formula, symmetry, system, method, remark, result, measured
ordered ZnTe0.5S0.5, P4/mmm, -, DFT-LDA, -, electronic density of states near the Fermi level (within about 0.2 eV) 0.328 states/eV per atom; average Fermi velocity 5.669 10⁵ m/s, -
Hf2CoNi3Si4, C222, -0.75% biaxial strain in the (100) plane, GGA-PBE, -, electronic density of states near the Fermi level (within about 0.2 eV) 0.521 states/eV per atom; spin polarization near the Fermi level -0.07 %; maximum local spin moment 0.574 μ_B; E(ε) − E(0) 1.659 meV/atom; mean biaxial stress (tension positive) -2.506 GPa, -
Ge2Au2Te5, P-3m1, -, GGA-PBEsol, doubtful, electronic density of states near the Fermi level (within about 0.2 eV) 0.394 states/eV per atom, -
A15 V3Si, -, +1.5% biaxial strain in the (001) plane, GGA-PBEsol, "doubtful: the average over energy may be far from the value at the Fermi level itself, and can even change the other way", electronic density of states near the Fermi level (within about 0.2 eV) 1.393 states/eV per atom, -
NbWO4, Cmmm, -, PBEsol+SOC, -, electronic density of states near the Fermi level (within about 0.2 eV) 0.491 states/eV per atom, -
Ni2AgCuAl2, Amm2, +2.4% biaxial strain in the (001) plane, GGA-PBE, -, electronic density of states near the Fermi level (within about 0.2 eV) 0.398 states/eV per atom, -
HfSiCSn, P3m1, -, GGA-PBEsol, -, electronic density of states near the Fermi level (within about 0.2 eV) 0.570 states/eV per atom; average Fermi velocity 2.837 10⁵ m/s, -
IrCo5, Amm2, at 1.5 GPa, vdW-DF, -, electronic density of states near the Fermi level (within about 0.2 eV) 1.101 states/eV per atom; spin polarization near the Fermi level -25.24 %; maximum local spin moment 1.720 μ_B, -
RuNi6Al, P4/mmm, -, GGA-PBE, -, electronic density of states near the Fermi level (within about 0.2 eV) 1.081 states/eV per atom; spin polarization near the Fermi level -19.62 %; maximum local spin moment 1.300 μ_B, -
HfTiIr2Si4, Pm, +2% biaxial strain in the (001) plane, GGA-PBEsol, -, electronic density of states near the Fermi level (within about 0.2 eV) 0.558 states/eV per atom; E(ε) − E(0) 8.848 meV/atom; mean biaxial stress (tension positive) 4.765 GPa, -
NbMo, Cmmm, -, GGA-PBE, -, electronic density of states near the Fermi level (within about 0.2 eV) 0.638 states/eV per atom; average Fermi velocity 7.526 10⁵ m/s, -
IrPt2NiSi4, Pm, -, revPBE, -, electronic density of states near the Fermi level (within about 0.2 eV) 0.264 states/eV per atom, -
FePtNi, Imm2, on the lattice of FeCoNi, GGA-PBEsol, -, electronic density of states near the Fermi level (within about 0.2 eV) 1.118 states/eV per atom; average Fermi velocity 3.088 10⁵ m/s; spin polarization near the Fermi level 20.27 %; maximum local spin moment 2.285 μ_B, -
PtRuNi2Si4, Pm, -, GGA-PBEsol, -, electronic density of states near the Fermi level (within about 0.2 eV) 0.334 states/eV per atom, -
CoNi3, R-3m, -, GGA-PBEsol, -, electronic density of states near the Fermi level (within about 0.2 eV) 1.229 states/eV per atom; average Fermi velocity 2.942 10⁵ m/s; spin polarization near the Fermi level -73.59 %; maximum local spin moment 1.687 μ_B, "CoNi3 (alloy, Fm-3m): ordered moment 1.9 μB (for Co, neutron diffuse scattering)"
hcp Ru, P63/mmc, -1.2% biaxial strain in the (11-20) plane, WC, -, electronic density of states near the Fermi level (within about 0.2 eV) 0.788 states/eV per atom; average Fermi velocity 6.614 10⁵ m/s; E(ε) − E(0) 9.191 meV/atom; mean biaxial stress (tension positive) -9.256 GPa, -
C54 TiSi2, Fddd, +0.75% uniaxial strain along [100], GGA-PBE, -, electronic density of states near the Fermi level (within about 0.2 eV) 0.375 states/eV per atom; E(ε) − E(0) 0.607 meV/atom; uniaxial stress σ (positive in tension) 2.114 GPa, -
MoGeSi, Cmmm, -2.4% uniaxial strain along [001], GGA-PBE, -, electronic density of states near the Fermi level (within about 0.2 eV) 0.163 states/eV per atom; E(ε) − E(0) 10.60 meV/atom; uniaxial stress σ (positive in tension) -9.816 GPa, -
LuFeBC, P4mm, -, DFT-LDA, -, electronic density of states near the Fermi level (within about 0.2 eV) 0.688 states/eV per atom; spin polarization near the Fermi level -51.86 %; maximum local spin moment 1.303 μ_B, -
ZrGeSi, C2/c, -2.4% uniaxial strain along [001], GGA-PBEsol, -, electronic density of states near the Fermi level (within about 0.2 eV) 0.316 states/eV per atom; E(ε) − E(0) 9.182 meV/atom; uniaxial stress σ (positive in tension) -7.234 GPa, -
CaEuTi2O6, I-42m, -, DFT-LDA, -, electronic density of states near the Fermi level (within about 0.2 eV) 0.524 states/eV per atom; spin polarization near the Fermi level 65.61 %; maximum local spin moment 6.414 μ_B, -
1T-NbTe2, P-3m1, "+3% biaxial strain in the (0001) plane, other dimensions held", vdW-DF-C09, -, electronic density of states near the Fermi level (within about 0.2 eV) 0.728 states/eV per atom; average Fermi velocity 3.933 10⁵ m/s; E(ε) − E(0) 19.93 meV/atom; mean biaxial stress (tension positive) 3.515 GPa, -
Nb2CSi, R-3m, -, LAK, -, electronic density of states near the Fermi level (within about 0.2 eV) 0.565 states/eV per atom; average Fermi velocity 4.190 10⁵ m/s, -
BiVO4, P-4m2, on the lattice of BiNbO4, GGA-PBE, -, electronic density of states near the Fermi level (within about 0.2 eV) 0.485 states/eV per atom; spin polarization near the Fermi level 46.08 %; maximum local spin moment 0.439 μ_B, -
W3Ge2Si4, Cm, -, GGA-PBE, -, electronic density of states near the Fermi level (within about 0.2 eV) 0.145 states/eV per atom, -
TaWS2Se2, P3m1, -, DFT-LDA, -, electronic density of states near the Fermi level (within about 0.2 eV) 0.434 states/eV per atom, -
CaNi2P2, I4/mmm, "+3.6% uniaxial strain along [001], other dimensions held", r²SCAN, -, electronic density of states near the Fermi level (within about 0.2 eV) 0.452 states/eV per atom, -
PbSiGe2, Pmm2, -, GGA-PBE, doubtful, electronic density of states near the Fermi level (within about 0.2 eV) 0.096 states/eV per atom, -
Pd6SiGe2, P3, +1.6% biaxial strain in the (0001) plane, GGA-PBE, -, electronic density of states near the Fermi level (within about 0.2 eV) 0.224 states/eV per atom; mean biaxial stress (tension positive) 1.077 GPa, -
TaWSSe3, P3m1, -0.75% biaxial strain in the (0001) plane, PBE+D3(BJ), -, electronic density of states near the Fermi level (within about 0.2 eV) 0.445 states/eV per atom; E(ε) − E(0) 1.610 meV/atom; mean biaxial stress (tension positive) -1.693 GPa, -
HfTaN2, P-6m2, at 6 GPa, PW91, -, electronic density of states near the Fermi level (within about 0.2 eV) 0.315 states/eV per atom; average Fermi velocity 5.003 10⁵ m/s, -
Cd2SSe, P4/nmm, -, DFT-LDA, doubtful, electronic density of states near the Fermi level (within about 0.2 eV) 0.150 states/eV per atom, -